Calculated properties

[WC] RuNi2Al3 (P4/mmm): average DOS within approximately ±0.2 eV of the Fermi level = 0.376 states/eV per atom
[PET-MAD-S 1.6 (machine-learned potential)] Be3MgCd2Se6 (C2): VRH shear modulus G = 28.34 GPa, Young's modulus E in the Hill approximation = 73.45 GPa, Γ-point frequency of the computational cell's topmost phonon branch = 500.9 cm-1, mixing enthalpy with respect to P-4m2 BeMgSe2 and P-4m2 BeCdSe2 = 0.071 meV/atom, Poisson's ratio (Voigt–Reuss–Hill average) = 0.296, polycrystalline P-wave velocity = 4.564 km s⁻¹
[B1WC] Mg4CdZnO6 (P-3m1): calculated energy gap = 3.7 eV
[HSEsol] ScNbO4 (Cmc21), +2.4% biaxial strain in the (001) plane: calculated energy gap = 4.3 eV; vs experiment: unstrained ScNbO4 (monoclinic wolframite-type, P2/c): band gap 4.8 eV (powder, UV-vis diffuse reflectance)
[DFT (PBEsol)] LaPtIn3 (I4mm), -1% biaxial strain in the (001) plane: minimum optical phonon frequency ω_min at the Γ point (imaginary modes negative) = 37.47 cm-1
[DFT (PBEsol)] MnAs4 (P-1): formation energy per atom = -0.1 eV per atom
[mTASK] SrTaNO2 (Ima2): m_e* = 0.49 m_0
[PET-MAD-S 1.6 (machine-learned potential)] HfZr4Cu (P4/mmm): minimum optical phonon frequency ω_min at the Γ point (imaginary modes negative) = 69.08 cm-1